DFT results

formula & space group & system & measured & functional & remark & result \\
\hline
Mg5PdAl & #123 & cell parameters taken from Mg5PdIn & - & DFT-r2SCAN & - & average nearest-neighbour interatomic distance 2.827 Å; Al-site bond length averaged over the 12 nearest neighbours 3.122 Å \\
Cr3Si-type V3Pt & - & +1.6% equibiaxial strain in (001) & - & DFT-r2SCAN & - & theoretical density 10.33 g/cc; average nearest-neighbour interatomic distance 2.463 Å; shortest V nearest-neighbour distance 2.368 Å; maximum first-shell bond length around vanadium 2.968 Å; strain perpendicular to the (001) plane -0.983 % \\
LaCuAs2 & R-3m & - & - & DFT-r2SCAN & doubtful & average vF 5.258 10⁵ m/s \\
Ti2Al3 & P4/m & - & - & DFT-r2SCAN & - & room-temperature resistivity 28.4 uOhm cm \\
Mg3WAs3 & #63 & - & - & DFT-r2SCAN & - & electronic DOS in a window of about ±0.4 eV centered on the Fermi energy 0.346 states/eV per atom \\
CaTe & P63/mmc & at 1.5 GPa, started as NiAs type & - & DFT-r2SCAN & without LO-TO splitting & maximum zone-center phonon frequency (no LO-TO splitting) 261 cm⁻¹ \\
α-O & C2/m & - & - & r2SCAN+D3(BJ) & - & lowest q = 0 optical phonon frequency ν_opt (minus sign if imaginary) 119.1 cm⁻¹ \\
1T-HfSe2 & - & uniaxial strain ∥ [0001]: +0.5% & unstrained HfSe2 (1T, P-3m1): smallest direct gap = 2.02 eV (reflectivity) & HSE06+D3(BJ) & - & calculated Eg (direct) 2.242 eV \\
Zn3HgS3Se & #38 & - & - & DFT-HSE06 & - & atomic volume 22.2 Å^3/atom \\
ZrMoZn4 & F-43m & - & - & SevenNet-0 (machine-learned potential) & - & heat of formation -0.18 eV atom⁻¹ \\
BaGeS2 & Pm & - & - & PET-MAD-S 1.6 (machine-learned potential) & without LO-TO splitting & maximum zone-center phonon frequency (no LO-TO splitting) 344 cm⁻¹ \\
Tl2ZnF4 & #139 & cell parameters taken from K2ZnF4 & - & B3PW91 & - & calculated Eg 4.96 eV \\
Sc2S & #194 & cell parameters taken from Sc2Se & - & DFT-r2SCAN & - & basal-plane resistivity due to electron-phonon scattering at 300 K 79.60 uOhm cm; phonon-limited electrical resistivity ρc at 300 K 85.09 uOhm cm; λep 0.688; electronic mean free path ℓ at 300 K 1.789 nm \\
NaAlS2 & #160 & - & - & PET-MAD-S 1.6 (machine-learned potential) & - & arithmetic mean of the Voigt and Reuss shear moduli 35.86 GPa; Hill-averaged Young's modulus 90.29 GPa; C11 140.6 GPa; C12 45.58 GPa; C13 19.69 GPa; C33 117.4 GPa \\
AgCuAl2O4 & #187 & +0.5% equibiaxial strain in (0001) & - & PET-OMAD-S (machine-learned potential) & - & orientation-averaged phonon thermal conductivity at 300 K 30.62 W/m·K; κL perpendicular to c at 300 K 34.84 W/m·K; c-axis κ_lat at 300 K 22.18 W/m·K; κl,avg (300 K, no isotope scattering) 30.87 W/m·K \\
AuGaTe2 & #1 & -1% equibiaxial strain in (001) & - & r2SCAN+D3(BJ)-ATM & - & calculated Eg 0.44 eV \\
PtSeO4 & #82 & - & - & DFT-PBEsol & - & K0 51 GPa \\
BiY3Se6 & #6 & - & - & HSE06+D3(BJ) & - & electron band mass 0.64 m_e \\
Ca3AuAl3Si2 & #189 & - & - & OFR2 & - & calculated Eg 0.00 eV \\
NiAu4Ag & P4/mmm & +4.5% shear strain between [100] and [001] & - & DFT-r2SCAN & - & lowest q = 0 optical phonon frequency ν_opt (minus sign if imaginary) 42.18 cm⁻¹ \\
wurtzite BP & P63mc & +1.6% uniaxial strain along [11-20] & BP (F-43m): hole mobility = 500 cm²/(V s) (1e+18 carriers per cm³, 295 K); unstrained BP (zincblende, F-43m): electron mobility = 120 cm²/(V s) & PBEsol on HSE06 bands+SOC & doubtful & isotropically averaged electron mobility μe at 300 K 914.4 cm²/(V s); electron mobility μe in the loading direction at T = 300 K 2109 cm²/(V s); average μe perpendicular to the stress direction at T = 300 K 317.3 cm²/(V s); hole mobility μh at 300 K (averaged over directions) 3801 cm²/(V s); longitudinal hole mobility μh (along the stress, T = 300 K) 2586 cm²/(V s); 300 K mobility of holes averaged over directions perpendicular to the stress 4408 cm²/(V s) \\
NaZr2BiTe2 & #166 & - & - & BEEF-vdW & - & atomic volume 28.6 Å^3/atom \\
BaB2HfO6 & #167 & - & - & r2SCAN+D3(BJ) & doubtful: it includes the strain energy of another functional's geometry & heat of formation -3.23 eV atom⁻¹ \\
AgH4MoNS4 & #82 & - & - & rVV10 & - & calculated Eg (direct) 1.472 eV \\